{"compound": "tetragonal CuO₄Sr₂", "space_group": "I4/mmm", "method": "PET-OMat-S (machine-learned potential)", "atomic volume [Å³/atom]": 13.4}
{"compound": "trigonal Ge₉Pb₃Sn₄", "space_group": "P3m1", "method": "PET-OMAD-S (machine-learned potential)", "atomic volume [Å³/atom]": 28.9}
{"compound": "rhombohedral AlInMgO₄", "space_group": "R3m", "system": "+2% uniaxial strain parallel to [11̄00]", "method": "PBEsol", "atomic volume [Å³/atom]": 11.3}
{"compound": "hexagonal ReS₄W", "space_group": "P6̄m2", "method": "rev-vdW-DF2", "atomic volume [Å³/atom]": 17.8}
{"compound": "alpha-HNaO", "space_group": "Cmcm", "method": "SevenNet-0 (machine-learned potential)", "atomic volume [Å³/atom]": 11.3, "observed": "HNaO (P21/m): volume = 10.98 Å³/atom (diffraction)"}
{"compound": "AlB5N4As2", "space_group": "Cm", "method": "PBEsol", "atomic volume [Å³/atom]": 12.1}
{"compound": "wurtzite GaP", "space_group": "P63mc", "method": "PBE+D3", "atomic volume [Å³/atom]": 20.9, "observed": "GaP (F-43m): volume = 20.24 Å³/atom (diffraction)"}
{"compound": "In2GaN3", "space_group": "Imm2", "method": "PBEsol", "atomic volume [Å³/atom]": 14.0}
{"compound": "monoclinic Al₇CuNb₂Ta", "space_group": "Cm", "method": "PBE", "atomic volume [Å³/atom]": 16.0}
{"compound": "TiCoSi", "space_group": "Pnma", "system": "+3% uniaxial strain along [010]", "method": "PBE", "atomic volume [Å³/atom]": 13.2}
{"compound": "tetragonal ordered In₀.₂₅Ga₀.₂₅Al₀.₅N", "space_group": "P4̄2m", "method": "PBE", "atomic volume [Å³/atom]": 12.2}
{"compound": "ZrTiS4", "space_group": "I-4m2", "method": "PBEsol", "atomic volume [Å³/atom]": 21.1}
{"compound": "rhombohedral BiC₂V", "space_group": "R3m", "method": "PBE+D3(BJ)", "atomic volume [Å³/atom]": 16.5}
{"compound": "trigonal MoNiW", "space_group": "P3m1", "method": "PET-OMat-S (machine-learned potential)", "atomic volume [Å³/atom]": 14.6}
{"compound": "rhombohedral CdPbTe₂", "space_group": "R3̄m", "system": "-0.5% biaxial strain parallel to (112̄0)", "method": "PET-OMAD-S (machine-learned potential)", "atomic volume [Å³/atom]": 29.8}
{"compound": "WRu2IrO8", "space_group": "Imm2", "system": "at 10 GPa", "method": "PBEsol", "atomic volume [Å³/atom]": 10.3}